Within PBEsol+SOC, CCoPdY2 [P4/mmm] ((001) biaxial strain, ε = +2%) is found to have a D(E) averaged from about 0.2 eV below to about 0.2 eV above EF of 0.481 states/eV per atom.

Within rVV10, C6H8Cl6Cu2N4 [P-1] ((001) biaxial strain, ε = -2.4%) (remark: not the ground state) is found to have a mean atomic volume of 13 Å3/atom. As measured, unstrained C6H8Cl6Cu2N4 (P-1) has a volume of 13.16 Å³/atom (293 K, diffraction).

CoHf4 [Ibam] was studied in r2SCAN meta-GGA, where its D(E) averaged from about 0.2 eV below to about 0.2 eV above EF equals 0.891 states/eV per atom.

Within PBEsol+DMFT, Al2Co3Ti2 [R3m] is found to have a calculated VBM–CBM gap of 0.0 eV.

Within r2SCAN meta-GGA, Mg4TaAg5 [P4/mmm] is found to have a formation enthalpy of -0.1 eV atom⁻¹.

Within r2SCAN meta-GGA, BaLi2O4Si [I-42m] (+2% biaxial strain in (100), no Poisson relaxation) is found to have an optical absorption threshold at 10 per micron of 6.516 eV, a reflectivity R(λ = 589 nm) of 7.414 %, an index of refraction at 589 nm of 1.748, a k at 589 nm of 0.000, an index of refraction at 193 nm of 2.201 and a k at 193 nm of 0.127.

CdHf2Mo [P4/mmm] (at the lattice parameters of Hf2MoIn) was studied in GGA-PBEsol, where its incompressibility equals 123 GPa.

Within GGA-PBEsol, AlAs7Ga2In5P [Pm] (-4.5% biaxial strain in (100), no Poisson relaxation) (remark: doubtful: the gap is so narrow that the bands may be inverted) is found to have a direction-averaged hole mass mh (harmonic mean) of 0.077 m_e.

CuNiY [Pmma] ((100) biaxial strain, ε = +1%) was studied in r2SCAN meta-GGA, where its D(E) averaged from about 0.2 eV below to about 0.2 eV above EF equals 0.609 states/eV per atom, its strain energy equals 1.005 meV per atom and its mean in-plane stress σ∥ (positive = tensile) equals 0.876 GPa.

CuRu2Ti3 [I4/mmm] (67% unlike-species pairs, I4/mmm ordering) was studied in DFT-LDA (remark: doubtful: it includes the strain energy of another functional's geometry), where its formation enthalpy equals -0.5 eV atom⁻¹.

Within DFT-LDA, a free-standing 2D crystal of BiSb3SeTe5 (uniaxially strained in-plane by +4%, normal to a shortest lattice vector, remaining dimensions unchanged) (remark: doubtful) is found to have an E_vac − E_CBM of 4.9 eV.

CdPb4S4Te [I4/m] (uniaxially strained by +0.5% along [100]) was studied in GGA-PBEsol, where its mean atomic volume equals 26 Å3/atom.

Al3Ga5S3Se5 [P3m1] was studied in rev-vdW-DF2, where its mean atomic volume equals 24 Å3/atom.

Within GFN1-xTB (tight binding), B7N4P3 [I-4m2] is found to have a mean atomic volume of 8 Å3/atom.

B20 CoGe was studied in PBEsol+DMFT, where its calculated VBM–CBM gap equals 0.0 eV. In experiments on it, the band gap is 0 eV (metallic, no gap).

SeV2 [P4/nmm] (uniaxially strained by +1.6% along [001]) was studied in rev-vdW-DF2, where its calculated VBM–CBM gap equals 0.0 eV.

Within DFT-LDA, Ga2Hf2IrPd2Rh [P-4m2] is found to have a D(E) averaged from about 0.2 eV below to about 0.2 eV above EF of 0.595 states/eV per atom.

beta-InSe [P63/mmc] (+3.38% shear strain between [11-20] and [1-100]) was studied in rev-vdW-DF2, where its strain energy equals 2.216 meV per atom and its shear stress equals 0.695 GPa.

Within HSE06 hybrid DFT, Cl5STl2V [I4mm] ((001) biaxial strain, ε = +2%) is found to have a calculated VBM–CBM gap of 2.0 eV.

Within GGA-PBEsol, Sn4Mg2S3Se3 [C2/m] (at 6 GPa) is found to have a calculated VBM–CBM gap of 0.0 eV.

Within GGA-PBEsol, CsH6I [R-3m] is found to have an optical absorption threshold at 10 per micron of 1.896 eV, a reflectivity R(λ = 589 nm) of 37.48 %, an index of refraction at 589 nm of 3.627, a k at 589 nm of 1.341, an index of refraction at 193 nm of 0.849 and a k at 193 nm of 1.036.

Within MACE-MPA-0 (machine-learned potential), BiPbPd6 [Amm2] is found to have a GH of 39.30 GPa, a VRH-averaged elastic modulus E of 107.1 GPa, a maximum zone-centre vibrational frequency of the computational cell of 156.8 1/cm, a ΔE vs. P4/mmm order of 1.763 meV per atom, a ν (Hill average) of 0.363 and a longitudinal acoustic velocity (polycrystalline average) of 3.846 km/s.

Within GGA-PBEsol, InSeO3F [P-1] is found to have a formation enthalpy of -1.4 eV atom⁻¹.

BeMg5NiSe8 [Immm] was studied in HSE06 hybrid DFT, where its mean atomic volume equals 20 Å3/atom.